{"formula": "tetragonal SnCo2LaSi", "sg": "I4mm, tetragonal", "case": "on the lattice of LaCo2SiGe", "xc": "DFT-PBEsol", "remark": "without LO-TO splitting", "highest-frequency Γ mode without LO–TO splitting [cm^-1]": 436}
{"formula": "hexagonal Ni2Ge", "sg": "P6_3/mmc, hexagonal", "xc": "DFT-PBEsol", "remark": "without LO-TO splitting", "highest-frequency Γ mode without LO–TO splitting [cm^-1]": 299}
{"formula": "Cs2ScInBr6", "sg": "R-3", "xc": "optPBE-vdW", "remark": "without LO-TO splitting", "highest-frequency Γ mode without LO–TO splitting [cm^-1]": 214}
{"formula": "trigonal Ti5NbC6", "sg": "P-3m1, trigonal", "case": "-1.5% uniaxial strain along [0001]", "xc": "PET-MAD-S 1.6 (machine-learned potential)", "remark": "without LO-TO splitting", "highest-frequency Γ mode without LO–TO splitting [cm^-1]": 711}
{"formula": "tetragonal Ru2CaGeAs", "sg": "I4mm, tetragonal", "case": "+1% biaxial strain in the (100) plane, other dimensions held", "xc": "DFT-PBEsol", "remark": "without LO-TO splitting", "highest-frequency Γ mode without LO–TO splitting [cm^-1]": 281}
{"formula": "Ti4NiCu", "sg": "P4/mmm", "xc": "DFT-PBEsol", "remark": "without LO-TO splitting", "highest-frequency Γ mode without LO–TO splitting [cm^-1]": 315}
{"formula": "tetragonal HgCdO2", "sg": "I-42d, tetragonal", "xc": "DFT-PBEsol", "remark": "without LO-TO splitting", "highest-frequency Γ mode without LO–TO splitting [cm^-1]": 445}
{"formula": "trigonal Te", "sg": "P3_121, trigonal", "case": "at 2 GPa", "xc": "DFT (LDA)", "remark": "without LO-TO splitting", "highest-frequency Γ mode without LO–TO splitting [cm^-1]": 126, "experimental value": "Te (hexagonal (trigonal) tellurium, P3121) at ambient pressure: highest zone-centre phonon = 141.1 cm⁻¹ (Raman)"}
{"formula": "orthorhombic Zn3Co6Mo2Cr", "sg": "Cmmm, orthorhombic", "case": "on the lattice of CrMo2Ir6Zn3", "xc": "SevenNet-l3i5 (machine-learned potential)", "remark": "without LO-TO splitting", "highest-frequency Γ mode without LO–TO splitting [cm^-1]": 233}
{"formula": "tetragonal HfInSb", "sg": "P4/nmm, tetragonal", "xc": "DFT-r2SCAN", "remark": "without LO-TO splitting", "highest-frequency Γ mode without LO–TO splitting [cm^-1]": 173}
{"formula": "rhombohedral CrB3", "sg": "R-3m, rhombohedral", "xc": "DFT-PBEsol", "remark": "without LO-TO splitting", "highest-frequency Γ mode without LO–TO splitting [cm^-1]": 1006}
{"formula": "N2H8AtCl", "sg": "F-43m", "case": "at 6 GPa", "xc": "DFT-r2SCAN", "remark": "doubtful: two programs disagree under PBEsol; without LO-TO splitting", "highest-frequency Γ mode without LO–TO splitting [cm^-1]": 3231}
{"formula": "orthorhombic MoTaSi", "sg": "Cmcm, orthorhombic", "xc": "DFT-PBEsol", "remark": "without LO-TO splitting", "highest-frequency Γ mode without LO–TO splitting [cm^-1]": 461}
{"formula": "Li2TlPBr6", "sg": "R-3", "xc": "DFT-r2SCAN", "remark": "without LO-TO splitting", "highest-frequency Γ mode without LO–TO splitting [cm^-1]": 327}
{"formula": "HgZn4STe4", "sg": "I-4", "xc": "Stillinger-Weber (force field)", "remark": "without LO-TO splitting", "highest-frequency Γ mode without LO–TO splitting [cm^-1]": 409}
{"formula": "tetragonal Pt4Cu", "sg": "I4/m, tetragonal", "case": "-1.6% biaxial strain in the (001) plane", "xc": "MEAM (force field)", "remark": "without LO-TO splitting", "highest-frequency Γ mode without LO–TO splitting [cm^-1]": 179}
{"formula": "trigonal V3SnCGe3", "sg": "P3m1, trigonal", "case": "on the lattice of SnSi3CGe3", "xc": "SevenNet-0 (machine-learned potential)", "remark": "without LO-TO splitting", "highest-frequency Γ mode without LO–TO splitting [cm^-1]": 671}
{"formula": "beta-PbO2", "case": "+1.2% biaxial strain in the (100) plane", "xc": "vdW-DF3-opt1", "remark": "without LO-TO splitting", "highest-frequency Γ mode without LO–TO splitting [cm^-1]": 597, "experimental value": "unstrained PbO2 (P42/mnm): highest zone-centre phonon = 653 cm⁻¹ (Raman)"}
{"formula": "cubic YNa3O3", "sg": "Pm-3m, cubic", "xc": "PET-OMAD-S (machine-learned potential)", "remark": "without LO-TO splitting", "highest-frequency Γ mode without LO–TO splitting [cm^-1]": 388}
{"formula": "cubic PdSr3Ba", "sg": "Pm-3m, cubic", "xc": "DFT (LDA)", "remark": "without LO-TO splitting", "highest-frequency Γ mode without LO–TO splitting [cm^-1]": 143}
{"formula": "NiAs-type NbS", "case": "-2% uniaxial strain along [1-100]", "xc": "MACE-MPA-0 (machine-learned potential)", "remark": "without LO-TO splitting", "highest-frequency Γ mode without LO–TO splitting [cm^-1]": 383}
{"formula": "tetragonal RhTi2", "sg": "I4/mmm, tetragonal", "case": "-3.6% biaxial strain in the (001) plane, other dimensions held", "xc": "PET-OMAD-S (machine-learned potential)", "remark": "without LO-TO splitting", "highest-frequency Γ mode without LO–TO splitting [cm^-1]": 369}
{"formula": "L1₁-ordered CuPt", "case": "+4.5% biaxial strain in the (11-20) plane, other dimensions held", "xc": "DFT-PBEsol", "remark": "without LO-TO splitting", "highest-frequency Γ mode without LO–TO splitting [cm^-1]": 181}
{"formula": "rhombohedral Mg3Cd4Se2Te5", "sg": "R3m, rhombohedral", "case": "on the lattice of Hg4Mg3Se2Te5", "xc": "PET-MAD-S 1.6+D3(BJ) (machine-learned potential)", "remark": "without LO-TO splitting", "highest-frequency Γ mode without LO–TO splitting [cm^-1]": 306}
{"formula": "FeNi2Ge", "sg": "Fm-3m", "xc": "DFT-HSE06", "remark": "without LO-TO splitting", "highest-frequency Γ mode without LO–TO splitting [cm^-1]": 233}
{"formula": "TiW3CN3", "sg": "P-6m2", "xc": "PET-OMAD-S (machine-learned potential)", "remark": "without LO-TO splitting", "highest-frequency Γ mode without LO–TO splitting [cm^-1]": 676}
{"formula": "trigonal NiSrSeO6", "sg": "P312, trigonal", "case": "on the lattice of SrNiTeO6", "xc": "DFT (LDA)", "remark": "without LO-TO splitting", "highest-frequency Γ mode without LO–TO splitting [cm^-1]": 682}
{"formula": "MgHgPb2P4", "sg": "I-4", "xc": "DFT-r2SCAN", "remark": "without LO-TO splitting", "highest-frequency Γ mode without LO–TO splitting [cm^-1]": 355}
{"formula": "hexagonal NaRb2P", "sg": "P6_3/mmc, hexagonal", "case": "+1.5% biaxial strain in the (0001) plane, other dimensions held", "xc": "DFT (LDA)", "remark": "without LO-TO splitting", "highest-frequency Γ mode without LO–TO splitting [cm^-1]": 175}
{"formula": "orthorhombic SnAu3", "sg": "Pmmn, orthorhombic", "xc": "PET-OMAD-S (machine-learned potential)", "remark": "without LO-TO splitting", "highest-frequency Γ mode without LO–TO splitting [cm^-1]": 143}
{"formula": "In2Ga2As3Sb", "sg": "P3m1", "case": "+1.6% uniaxial strain along [1-100], other dimensions held", "xc": "PET-OMAD-S (machine-learned potential)", "remark": "without LO-TO splitting", "highest-frequency Γ mode without LO–TO splitting [cm^-1]": 237}
{"formula": "Ta2TiWC3", "sg": "R3m", "xc": "PET-OMat-S (machine-learned potential)", "remark": "without LO-TO splitting", "highest-frequency Γ mode without LO–TO splitting [cm^-1]": 676}